Sr2Ag2CoO2Se2 (I4/mmm): theory against experiment

Lattice constant a: calculated: r²SCAN 4.083 Å; GGA-PBEsol 3.966 Å | expt.: 4.102 Å (298 K, powder neutron diffraction)
Lattice constant c: calculated: GGA-PBEsol 20 Å; r²SCAN 19.66 Å | expt.: 19.427 Å (298 K, powder neutron diffraction)